formula, symmetry, system, functional, remark, result, experimental value
Mg2HgZnO4, I4mm, -, PBE, -, density 6.656 g/cm³; mean distance to the nearest neighbour 2.071 Å; lattice constant a 4.226 Å; lattice constant c 21.16 Å, -
NiPt3Si4, Pm, -1.2% biaxial strain in the (001) plane, MACE-MPA-0 (machine-learned potential), -, "energy relative to the unstrained cell 3.272 meV/atom; mean in-plane stress, positive in tension -3.064 GPa", -
VNiSb, F-43m, -, PBE, -, largest spin moment on one atom 1.735 μB, -
Ga2TeSe, "P6_3mc, No. 186", +1.5% biaxial strain in the (0001) plane, PBEsol+D3(BJ), -, calculated band gap 0.19 eV, "GaTe0.5Se0.5 (alloy, monoclinic, C2/m): band gap = 1.8 eV (nanostructure, photoluminescence)"
purple gold (AuAl2), -, "+1% uniaxial strain along [111], other dimensions held", PBEsol, without LO-TO splitting, highest zone-center phonon 260 cm⁻¹, -
WMoS6, "P4mm, No. 99", -, r2SCAN, -, density of states within about 0.2 eV of the Fermi level 0.226 states/eV per atom, -
InAlP2, "P-4m2, No. 115", -0.5% uniaxial strain along [001], PBEsol+D3(BJ), -, "energy relative to the unstrained cell 0.116 meV/atom; uniaxial stress, positive in tension -0.320 GPa", -
M'-YTaO4, "P2/c, No. 13", at 10 GPa, PBE, -, longest distance from Ta to its first shell of neighbours 2.216 Å; change in volume -6.240 %, -
RbFeMo2O8, "P-3m1, No. 164", "+3% uniaxial strain along [1-100], other dimensions held", LDA, -, "largest spin moment on one atom 0.890 μB; energy relative to the unstrained cell 5.188 meV/atom; uniaxial stress, positive in tension 3.946 GPa", unstrained RbFeMo2O8 (P-3): ordered moment = 3.9 μB (for Fe)
MoFeB8, "C2/m, No. 12", -, PBE, -, volume 8.0 Å³ per atom, -
Mg3PAs, "Cmme, No. 67", -, PBEsol, -, volume 22.8 Å³ per atom, -
Hf3ZrO8, "Pmm2, No. 25", -1.2% biaxial strain in the (100) plane, MACE-MPA-0 (machine-learned potential), -, volume 11.2 Å³ per atom, -
MoSSe, -, "two-dimensional crystal, +1.5% uniaxial strain in its plane, at right angles to a shortest lattice vector, other dimensions held", PBE, -, "hole mass (harmonic mean over directions) 3.394 m_e; energy relative to the unstrained cell 2.407 meV/atom; uniaxial stress, positive in tension 1.721 N/m", -
TiO2, P6222, -, TPSS, doubtful: it includes the strain energy of another functional's geometry, formation energy -3.00 eV per atom, "TiO2 (rutile, P42/mnm): formation enthalpy = -945 kJ/mol (298 K)"
Sb2Ga2PAs3, "R3m, No. 160", -, PBEsol, -, formation energy 0.03 eV per atom, -
Pt2Co2SiGe3, "Pm, No. 6", -, PBE, -, mean distance from the Co site to its 10 nearest neighbours 2.650 Å, -
SnSiO4, "Pmmm, No. 47", at 20 GPa, GW (G0W0@PBE), -, calculated band gap 4.91 eV, -
ScBN2, "P4/mmm, No. 123", -, PBE, -, elastic constant C13 133.0 GPa; elastic constant C33 334.5 GPa; elastic constant C44 113.0 GPa, -
TlLuTe2, "R-3m, No. 166", on the lattice of TlSbTe2, PBE, -, bulk modulus 30 GPa, -
spinel ZnIn2O4, Fd-3m, -, PET-MAD-S 1.6 (machine-learned potential), -, longitudinal speed of sound in a polycrystal 5.926 km/s; transverse speed of sound in a polycrystal 3.031 km/s; elastic Debye temperature 433.7 K, -
Al3AsSb2, "P-4m2, No. 115", "+2.25% uniaxial strain along [001], other dimensions held", PBE, -, calculated band gap 0.68 eV, -
SbB2N3, "Cmcm, No. 63", at 4 GPa, rev-vdW-DF2, -, density 4.754 g/cm³; mean distance to the nearest neighbour 1.551 Å; mean distance from the Sb site to its 2 nearest neighbours 2.007 Å, -
CaCO3, Pnma, -, SCAN, doubtful, hole mass (harmonic mean over directions) 2.769 m_e, -
CoCdSb2S2, "Pm, No. 6", -, LDA, -, density of states within about 0.2 eV of the Fermi level 0.257 states/eV per atom; shear modulus (Hill average) 35.63 GPa; Young's modulus (Hill average) 94.48 GPa; Poisson's ratio (Hill average) 0.326; longitudinal speed of sound in a polycrystal 4.566 km/s; transverse speed of sound in a polycrystal 2.320 km/s, -
orthorhombic ZnGeN2, "Pna2_1, No. 33", -, PBE, -, electron effective mass 0.17 electron masses, -
BaSrPb2O6, "P4/mmm, No. 123", -, PBEsol, -, density of states within about 0.2 eV of the Fermi level 0.267 states/eV per atom, -
CO2, "P6_222, No. 180", at 12 GPa, mBJ, -, electron effective mass 1.35 electron masses, -
Al3PAsSb, "Cm, No. 8", +1.5% biaxial strain in the (001) plane, PBEsol, -, "energy relative to the unstrained cell 3.883 meV/atom; mean in-plane stress, positive in tension 1.739 GPa", -
KLaHfTiO6, "F-43m, No. 216", at 6 GPa, HSE03, -, calculated smallest direct gap 3.663 eV, -
zinc-blende SnC, -, -, PBE, -, bulk modulus 124 GPa, -
ZrGe2SiO8, "Cmmm, No. 65", -, revPBE, -, volume 10.4 Å³ per atom, -
Ba2ZrTiO6, P4/mmm, -, r2SCAN, doubtful, hole mass (harmonic mean over directions) 1.347 m_e, -